Rb₂CoI₄ in No. 11 by r²SCAN+rVV10 -> formation energy -1.12 eV/atom
Ti₃Mn₂ in No. 139 by DFT (r2SCAN) -> bulk modulus 114 GPa
CuCl₂ in No. 58 by r²SCAN+rVV10 -> gain of a spin spiral over the lowest collinear order 3.1 meV per magnetic atom, twist of the spin spiral 201 ° per nm, period of the spin spiral 18 Å, angle from collinear of the spiral's nearest spins that turn 67 °
BiTeI in P3m1 by r²SCAN+D4 -> formation energy -0.41 eV/atom [experimental value: formation enthalpy -82.58 kJ/mol (298 K, EMF data of Aliev and Babanly 2008)]
Ti3O4F4 in P-4m2 by r²SCAN+rVV10 -> formation energy -3.49 eV/atom
LiBO₂ in No. 115 by hybrid DFT (HSE06) -> magnetic moment 0.00 μB/atom
MgCN₂ in No. 166 by r²SCAN, on the structure from r²SCAN, of the electrons alone -> refractive index in r2SCAN 1.792, birefringence in r2SCAN 0.506
orthorhombic perovskite LuCoO₃ by PBEsol, harmonic -> lowest optical phonon at Γ (negative if imaginary) by PBEsol 82 cm⁻¹, highest phonon at Γ without the LO shift by PBEsol 610 cm⁻¹, lowest phonon among the waves that double the cell (negative if imaginary) by PBEsol 63 cm⁻¹, most imaginary phonon (negative, or 0 if there is none) by PBEsol 0 cm⁻¹, top of the phonon spectrum by PBEsol 617 cm⁻¹, mean phonon frequency by PBEsol 362 cm⁻¹
AgYS₂ in No. 109 by DFT (r2SCAN) -> formation energy -1.54 eV/atom
AcB₆ in No. 221 by DFT (r2SCAN) -> magnetic moment 0.00 μB/atom
K₂NiBr₆ in No. 225 by r²SCAN+rVV10 -> density 4.08 g/cm³, cohesive energy 2.83 eV/atom, states at Fermi level 0.093 per eV per atom
Rb₂HfF₆ in No. 225 by r²SCAN+U -> magnetic moment 0.00 μB/atom
Ta₅Zn₁₈ in No. 12 by DFT (r2SCAN) -> density 9.92 g/cm³, energy above competing phases 78 meV/atom, cohesive energy 2.91 eV/atom, states at Fermi level 0.37 per eV per atom
Na₂Fe₃O₄N in No. 4 by DFT (r2SCAN) -> volume 13.1 Å³/atom
KLi₂CrF₆ in No. 162 by r²SCAN+U -> magnetic moment 0.30 μB/atom
(C3N3Cl3)(CCl4)3 in R3m by r²SCAN+D4 -> calculated band gap 4.47 eV